DFT results

r²SCAN+D4 run on Cd(C4H4N2)(SCN)2 in C2/m finished: formation enthalpy = 0.04 eV per atom
r²SCAN+rVV10 run on selenium tetrafluoride (SeF4) in P2_12_12_1, (105)-oriented surface (remark: perhaps lowered by a distortion) finished: specific surface energy = 0.22 J/m²
r²SCAN+U run on Ag2AlF7Ni in Imma finished: mean atomic volume = 12.5 Å^3/atom
r²SCAN+rVV10 run on B2Ru5Ta3 in P4/mbm finished: bulk modulus B = 312 GPa
HSE06 hybrid DFT run on zinc pyrovanadate (Zn2V2O7) in Fd-3m finished: calculated direct gap E_g^dir = 2.79 eV
r²SCAN+rVV10 run on (001) stannite CZTS surface finished: IP = 5.01 eV [experimental value: Cu2ZnSnS4 (I-4): ionisation energy = 5.28 eV (single crystal, XPS)]
HSE06 hybrid DFT run on InSiTe3 in R-3 finished: calculated direct gap E_g^dir = 1.36 eV, bandgap calculated with spin–orbit coupling (SOC) = 1.10 eV
r2SCAN meta-GGA run on Hf2MnSb5Zr8 in I422 finished: largest site-resolved magnetic moment = 3.63 μ_B, magnetization = 0.00 T, Fermi-level spin polarization magnitude = 0.00 %, energy by which FM order is favored over the best competing order = -30 meV per magnetic atom
r²SCAN+rVV10 run on CdCsSmTe3 in Cmcm finished: mean atomic volume = 37.9 Å^3/atom [experimental value: volume = 37.87 Å³/atom (293 K, diffraction)]
r2SCAN meta-GGA run on (11-28) CaGaGe surface in P6_3/mmc finished: E_vac − E_F = 3.87 eV
r2SCAN meta-GGA run on (21-30) Cd3Gd surface in P6_3/mmc finished: specific surface energy = 0.93 J/m²
r²SCAN, averaged at 300 K, over all directions run on CaCd4O5 in P-6m2 finished: avg. m_h* = 1.34 m_0
r²SCAN+rVV10 run on Li2MgO4Zr in Imm2 finished: calculated density = 4.09 g/cc, energy relative to the most stable decomposition products = 15 meV/atom, atomization energy per atom = 5.79 eV per atom
r²SCAN+rVV10 run on (21-31) Ge2Rh3Sr surface in P6/mmm finished: E_vac − E_F = 4.05 eV
r²SCAN+rVV10 run on FeNb6Rh in Pm-3, neutral vacancy on the Rh sublattice (V_Rh), under rhodium-rich conditions finished: defect formation energy = 4.97 eV
HSE06 hybrid DFT run on stannite-type CdCu2SiTe4 finished: calculated band gap = 1.30 eV
r2SCAN meta-GGA run on Ag6Au3Cd2 in P-1 finished: bulk modulus B = 110 GPa
r2SCAN meta-GGA run on lithium orthothioborate (Li3BS3) in Pnma, Ag interstitial (Ag_i) finished: binding energy of an extra silver atom to the host lattice = -2.44 eV, relaxation volume of one Ag interstitial = 5.4 Å³, change in total magnetic moment of the cell on adding one Ag atom = 1 μ_B
r²SCAN+rVV10 run on Ca5O6V in C2/m finished: mean atomic volume = 12.9 Å^3/atom
r²SCAN+rVV10 run on NbPdTe5 in Pnma finished: magnetic moment = 0.00 μB/atom
r²SCANh run on Ba16BiN8O24P7 in Cm finished: bandgap calculated with spin–orbit coupling (SOC) = 2.86 eV, calculated density = 5.61 g/cc, energy relative to the most stable decomposition products = 90 meV/atom
r²SCAN+rVV10 run on AuTe2Y in Cm finished: mean atomic volume = 29.9 Å^3/atom
G0W0@HSE06 run on GeMnNa2O4 in Pc, start: HSE06 finished: G₀W₀(HSE06) fundamental gap = 4.86 eV, minimum spin-conserving direct band gap (HSE06+G0W0) = 4.86 eV, CBM spin splitting ΔE_CBM (G₀W₀/HSE06) = 0.00 eV, VBM spin splitting (G0W0, HSE06 starting point) = 0.00 eV
r²SCAN+rVV10 run on tungsten oxytetrafluoride (WOF4) in I4 finished: bulk modulus B = 24 GPa
HSE06+D3 run on ordered CdTe0.75S0.25 in Pmm2 finished: magnetic moment = 0.00 μB/atom
DFT (PBEsol) run on Zr7Pd16Ga8Sn in Fm-3m finished: modulus of rigidity (G) = 11 GPa, Young's modulus = 32 GPa
r²SCAN+rVV10 run on GdCuZn2 in Cmcm finished: bulk modulus B = 89 GPa
r2SCAN meta-GGA run on MnTa2 in I4/mmm finished: formation enthalpy = -0.07 eV per atom
r2SCAN meta-GGA run on Cu5V2O10 in P21/c, (001) surface finished: r²SCAN adsorption energy of H2O = -0.67 eV, r²SCAN adsorption energy of NH3 = -1.02 eV, r2SCAN adsorption energy difference (H2O minus NH3) = 0.35 eV
r²SCAN+rVV10 run on thallium carbonate (Tl2CO3) in C2/m finished: modulus of rigidity (G) = 10 GPa, Young's modulus = 26 GPa
r²SCAN+rVV10 run on SnTeY2 in I4_1/amd finished: modulus of rigidity (G) = 37 GPa, Young's modulus = 92 GPa
r²SCAN+rVV10 run on Y5Pb3 in P63/mcm finished: modulus of rigidity (G) = 46 GPa, Young's modulus = 111 GPa